[DFT (PBE)] Zr4Ti2NbN7 (space group R-3m), -1% biaxial strain in the (0001) plane: lattice constant a = 3.136 Å, lattice constant c = 54.73 Å, density = 6.964 g/cm³, mean distance to the nearest neighbour = 2.218 Å, shortest distance from Nb to its first shell of neighbours = 2.219 Å, longest distance from Nb to its first shell of neighbours = 2.219 Å
[DFT (PBE)] germanium disulfide (space group I-42d, #122), uniaxially strained by +2% along [110]: lattice constant a = 5.851 Å, lattice constant c = 8.996 Å, density = 2.950 g/cm³, mean distance to the nearest neighbour = 2.251 Å, shortest distance from Ge to its first shell of neighbours = 2.251 Å, longest distance from Ge to its first shell of neighbours = 2.252 Å; vs experimental value: unstrained GeS2 (I-42d): a = 5.48, c = 9.143 Å (diffraction); unstrained GeS2 (phase not stated): density = 2.94 g/cm³ (287 K)
[DFT (PBEsol)] Y₃Ni₁₃B₂ (space group P6/mmm, #191), biaxial ε∥ = +0.5%, (0001) plane: lattice constant a = 4.899 Å, lattice constant c = 10.74 Å, density = 7.817 g/cm³, mean distance to the nearest neighbour = 2.303 Å, shortest distance from B to its first shell of neighbours = 2.021 Å, longest distance from B to its first shell of neighbours = 2.021 Å; vs experimental value: unstrained Y3Ni13B2 (P6/mmm): a = 4.952 Å (298 K)
[DFT (PBE)] TaNbN₂ (space group Ama2, #40), biaxial ε∥ = -0.8%, (100) plane: lattice constant a = 5.799 Å, lattice constant b = 5.864 Å, lattice constant c = 10.16 Å, density = 11.61 g/cm³, mean distance to the nearest neighbour = 2.222 Å, shortest distance from Ta to its first shell of neighbours = 2.217 Å
[PBE+U] Na₂CoF₄ (space group P2₁/c, #14): lattice constant a = 5.763 Å, lattice constant b = 7.699 Å, lattice constant c = 11.33 Å, β of the conventional cell = 120.5 °
[PBE+D3(BJ)] Bi4P3Cl3 (space group C2/m), -0.75% biaxial strain in the (001) plane: lattice constant a = 19.19 Å, lattice constant b = 3.538 Å, lattice constant c = 7.381 Å, density = 6.918 g/cm³, mean distance to the nearest neighbour = 2.751 Å, shortest distance from P to its first shell of neighbours = 2.307 Å
[r2SCAN meta-GGA] Zr₆TiGeO₁₆ (space group C2, #5), biaxial ε∥ = -1.2%, (001) plane: lattice constant a = 11.49 Å, lattice constant b = 4.972 Å, lattice constant c = 10.13 Å, density = 5.825 g/cm³, mean distance to the nearest neighbour = 1.957 Å, shortest distance from O to its first shell of neighbours = 1.777 Å
[r²SCAN+D3(BJ)] AlB₃N₄ (space group Imm2, #44): lattice constant a = 2.629 Å, lattice constant b = 13.44 Å, lattice constant c = 4.685 Å, density = 2.317 g/cm³, mean distance to the nearest neighbour = 1.494 Å
[DFT (PBE)] HfTi3O8 (space group Cmmm): lattice constant a = 6.622 Å, lattice constant b = 6.666 Å, lattice constant c = 6.078 Å, density = 5.572 g/cm³, mean distance to the nearest neighbour = 1.976 Å
[DFT-LDA] In₃Ga₂P₃As₂ (space group Imm2, #44), biaxial ε∥ = -0.75%, (010) plane: lattice constant a = 4.016 Å, lattice constant b = 4.068 Å, lattice constant c = 28.57 Å, density = 5.170 g/cm³, mean distance to the nearest neighbour = 2.442 Å, shortest distance from As to its first shell of neighbours = 2.426 Å
[rev-vdW-DF2] boron nitride (space group P-6m2, #187), biaxial ε∥ = +1.5%, (0001) plane: lattice constant a = 2.548 Å, lattice constant c = 6.481 Å, density = 2.261 g/cm³, mean distance to the nearest neighbour = 1.471 Å, shortest distance from B to its first shell of neighbours = 1.471 Å, longest distance from B to its first shell of neighbours = 1.471 Å; vs experimental value: unstrained BN (phase not stated): density = 2.3 g/cm³ (ceramic, 298 K); unstrained BN (α-BN, graphite type, P-6m2): a = 2.504, c = 6.674 Å
[r2SCAN meta-GGA] Ti₄CoAlN₂ (space group P-6m2, #187), 4.5 GPa: lattice constant a = 2.929 Å, lattice constant c = 12.96 Å, density = 5.268 g/cm³, mean distance to the nearest neighbour = 2.215 Å, shortest distance from N to its first shell of neighbours = 2.063 Å, longest distance from N to its first shell of neighbours = 2.083 Å
[DFT (PBEsol)] Al4TeSeP2 (space group Fmm2), at 3 GPa: lattice constant a = 6.157 Å, lattice constant b = 9.331 Å, lattice constant c = 10.75 Å, density = 4.047 g/cm³, mean distance to the nearest neighbour = 2.456 Å, shortest distance from Al to its first shell of neighbours = 2.354 Å
[DFT (PBEsol)] trigonal potassium hexafluorogermanate, uniaxially strained by -1.5% along [0001]: lattice constant a = 5.644 Å, lattice constant c = 4.575 Å, density = 3.484 g/cm³, mean distance to the nearest neighbour = 2.042 Å, shortest distance from Ge to its first shell of neighbours = 1.820 Å, longest distance from Ge to its first shell of neighbours = 1.820 Å; vs experimental value: unstrained K2GeF6 (P-3m1): a = 5.62, c = 4.65 Å (Debye-Scherrer X-ray powder diffraction), density = 3.32 g/cm³
[DFT (PBE)] C14 NbMn₂, ferromagnetically ordered: lattice constant a = 4.810 Å, lattice constant c = 7.886 Å, density = 8.525 g/cm³, mean distance to the nearest neighbour = 2.510 Å; vs experimental value: NbMn2 (MgZn2 type (C14), P63/mmc): a = 4.891, c = 7.969 Å
[DFT (PBE)] YLuO₃ (space group P3m1, #156), biaxial ε∥ = +1.5%, (0001) plane: lattice constant a = 3.692 Å, lattice constant c = 5.770 Å, density = 7.603 g/cm³, mean distance to the nearest neighbour = 2.279 Å, shortest distance from Lu to its first shell of neighbours = 2.196 Å, longest distance from Lu to its first shell of neighbours = 2.242 Å
[DFT (PBE)] L10 NiFe (space group P4/mmm), +0.75% uniaxial strain along [001]: lattice constant a = 2.510 Å, lattice constant c = 3.600 Å, density = 8.388 g/cm³, mean distance to the nearest neighbour = 2.510 Å, shortest distance from Fe to its first shell of neighbours = 2.510 Å, longest distance from Fe to its first shell of neighbours = 2.528 Å; vs experimental value: unstrained NiFe (tetrataenite, P4/mmm): density = 8.275 g/cm³ (calculated from cell); unstrained NiFe (tetrataenite, tetraauricupride type, P4/mmm): a = 2.533, c = 3.582 Å (primitive tetragonal cell, Z=1)
[DFT (PBEsol)] ZrTi₄N₅ (space group R-3m, #166), uniaxially strained by +2% along [0001]: lattice constant a = 3.009 Å, lattice constant c = 37.83 Å, density = 5.923 g/cm³, mean distance to the nearest neighbour = 2.130 Å, shortest distance from Ti to its first shell of neighbours = 2.107 Å, longest distance from Ti to its first shell of neighbours = 2.131 Å
[DFT (PBEsol)] lithium beryllium silicate (space group C222₁, #20), biaxial ε∥ = -0.5%, (001) plane: lattice constant a = 6.825 Å, lattice constant b = 6.886 Å, lattice constant c = 6.141 Å, density = 2.646 g/cm³, mean distance to the nearest neighbour = 1.708 Å, shortest distance from Si to its first shell of neighbours = 1.635 Å; vs experimental value: unstrained Li2BeSiO4 (liberite, Pc): density = 2.688 g/cm³
[DFT (PBE)] ZrVW (space group Imma), -1.5% biaxial strain in the (001) plane: lattice constant a = 5.223 Å, lattice constant b = 5.245 Å, lattice constant c = 7.625 Å, density = 10.37 g/cm³, mean distance to the nearest neighbour = 2.769 Å, shortest distance from V to its first shell of neighbours = 2.622 Å
[DFT (PBE)] InGa₂Al₃Sb₆ (space group P31m, #157), uniaxially strained by -2.4% along [0001]: lattice constant a = 7.701 Å, lattice constant c = 7.106 Å, density = 4.849 g/cm³, mean distance to the nearest neighbour = 2.682 Å, shortest distance from In to its first shell of neighbours = 2.822 Å, longest distance from In to its first shell of neighbours = 2.834 Å
[DFT (PBEsol)] NaBiS2 (space group R-3m), -0.8% biaxial strain in the (0001) plane: lattice constant a = 3.981 Å, lattice constant c = 20.30 Å, density = 5.293 g/cm³, mean distance to the nearest neighbour = 2.833 Å, shortest distance from S to its first shell of neighbours = 2.812 Å, longest distance from S to its first shell of neighbours = 2.897 Å
[DFT (PBEsol)] GeSSe (space group C2, #5), I212121 configuration: lattice constant a = 8.034 Å, lattice constant b = 9.327 Å, lattice constant c = 5.583 Å, density = 4.053 g/cm³, mean distance to the nearest neighbour = 2.287 Å; vs experimental value: GeSSe (α): density = 4 g/cm³
[DFT (PBE)] TlInSSe (space group P4/mmm): lattice constant a = 4.179 Å, lattice constant c = 5.851 Å, density = 6.990 g/cm³, mean distance to the nearest neighbour = 2.925 Å, shortest distance from Se to its first shell of neighbours = 2.925 Å, longest distance from Se to its first shell of neighbours = 2.955 Å